Compound & Symmetry & System & measured & Theory & Remark & Result \\
\hline
Na1 S2 Sm1 & R$\bar{3}$m & - & - & r²SCAN & - & optical dielectric constant calculated with r2SCAN 4.95 \\
O48 Si1 W12 Y11 & P1 & - & - & r2SCAN+U & the magnetic order is undecided & magnetic moment per atom 0.18 Bohr magnetons per atom \\
Al1 Ca1 Ge1 La1 O6 & R3 & - & - & r²SCAN & - & ρ 5.82 g/cc; E$_{hull}$ (compound itself excluded from the hull) 46 meV/atom; atomization energy per atom 6.10 eV/atom \\
mitrofanovite Pt$_3$Te$_4$ & R$\bar{3}$m & - & - & r2SCAN+rVV10 & - & bulk elastic modulus 66 GPa \\
Ge4 Sb2 Te2 Ti3 W1 & P4mm & - & - & r²SCAN & - & ρ 8.20 g/cc; E$_{hull}$ (compound itself excluded from the hull) 104 meV/atom; atomization energy per atom 4.26 eV/atom; DOS(E$_F$) 0.39 per eV per atom \\
Ca1 O5 Pd2 & P$\bar{1}$ & He interstitial (He$_{i}$) & - & r²SCAN & - & change in the cell's net magnetic moment due to a single helium interstitial 0.00 μ_B \\
As1 Cu1 Te1 & P2$_1$3 & - & - & r²SCAN & - & ρ 7.11 g/cc; E$_{hull}$ (compound itself excluded from the hull) 136 meV/atom; atomization energy per atom 2.94 eV/atom; DOS(E$_F$) 0.54 per eV per atom \\
B1 O4 V1 & I$\bar{4}$ & - & - & r2SCAN+U+rVV10 & - & magnetic moment per atom 0.00 Bohr magnetons per atom \\
Li2NdCuOTeS & Pmmn & - & - & r2SCAN+rVV10 & - & ρ 5.32 g/cc; E$_{hull}$ (compound itself excluded from the hull) 47 meV/atom \\
VNiPt2 & I4/mmm & - & - & r²SCAN & - & atomic volume 13.6 A^3/atom \\
C3 Nb2 Si2 Ta2 & P6$_3$/mmc & - & - & r²SCAN & - & atomic volume 13.2 A^3/atom \\
Cr1 Ga1 O4 & C2/m & - & - & HSE06 & - & calculated smallest valence-to-conduction band separation at the same k-point 3.11 eV \\
B1 H4 In1 & P4$_2$/nmc & - & - & r²SCAN & - & optical dielectric constant calculated with r2SCAN 3.98 \\
Al4 V1 & C2/m & - & - & r²SCAN & - & formation enthalpy -0.24 eV/atom \\
Al1 Ba1 La1 O6 Ti1 & P4mm & Na interstitial (Na$_{i}$) & - & the study of a defect (r2SCAN, against HSE06's band edges) & - & formation energy of the defect with the Fermi level at mid-gap, under growth conditions that favour it 2.56 eV; Na_i formation energy (E$_F$ at midgap, elemental Na reference) 2.37 eV \\
Mn1 O48 W12 Y11 & P2/m & - & - & r2SCAN+U & - & atomic volume 12.9 A^3/atom \\
As7 In8 Sb1 & F$\bar{4}$3m & - & - & HSE06+D3 & - & magnetic moment per atom 0.00 Bohr magnetons per atom \\
In2 Na3 S6 Y1 & C2/m & - & - & r²SCAN & - & ρ 3.72 g/cc; E$_{hull}$ (compound itself excluded from the hull) 22 meV/atom; atomization energy per atom 3.92 eV/atom \\
chopinite Mg3(PO4)2 & P21/c & interstitial Au & - & r2SCAN, against HSE06's band edges & - & donor transition level below the conduction band minimum 2.35 eV; acceptor level above the VBM 5.15 eV; distance of the deepest charge transition level from the closer band edge 2.35 eV \\
As1 Hf1 Si1 & P4/nmm & - & - & r²SCAN & - & formation enthalpy -0.75 eV/atom \\
LiSrLaMg3N4 & C2/m & - & - & HSE06 & - & calculated smallest valence-to-conduction band separation at the same k-point 2.53 eV; calculated electronic band gap E$_g$ with SOC included 2.47 eV \\
(10$\bar{1}$0)-oriented WC-type NbN surface & - & - & - & PBEsol & - & γ$_{surf}$ 2.86 J/m² \\
La$_2$Cm$_4$O$_{11}$ & P2$_1$/c & - & - & r²SCAN & - & atomic volume 14.8 A^3/atom \\
Ba1 Lu2 S4 & Pnma & - & volume 24.44 Å³/atom (293 K, diffraction) & r2SCAN+rVV10 & - & atomic volume 24.4 A^3/atom \\
Bi2 O12 Sb1 Sc3 & Cmmm & - & - & r2SCAN+rVV10 & - & magnetic moment per atom 0.00 Bohr magnetons per atom \\
Cu2 Ge2 La1 N2 Sr1 & P4mm & - & - & r²SCAN & - & bulk elastic modulus 104 GPa \\
NaTa2N3 & P63/mmc & (10-14) surface & - & r²SCAN & - & γ$_{surf}$ 1.17 J/m² \\
Cr1 Mo1 O8 Ti1 & P2$_1$/m & - & - & r2SCAN+rVV10 & - & formation enthalpy -2.28 eV/atom \\
Ni2Cu49Ge6 & Cm & (001) surface & - & r²SCAN & on the NiCuGe side of (001), next to Cu and Ni & activation barrier E$_a$ for dissociative adsorption of H$_2$O(g) calculated with the r2SCAN functional 0.06 eV; r²SCAN barrier height ΔE‡ for dissociating adsorbed H$_2$O 0.65 eV; transition-state energy E$_{TS}$ for dissociative adsorption of H$_2$O (r²SCAN) 0.06 eV; final-state energy for H$_2$O dissociation onto adjacent sites (r2SCAN) -1.12 eV \\
Cu1 Nb2 Ni5 & P4/mmm & - & - & r²SCAN & - & bulk elastic modulus 221 GPa \\
Hg4 Pd5 Y1 & I4/mmm & - & - & r²SCAN & - & formation enthalpy -0.41 eV/atom \\
K2 P7 Pd9 Zr3 & P$\bar{6}$ & - & - & r²SCAN & - & atomic volume 16.6 A^3/atom \\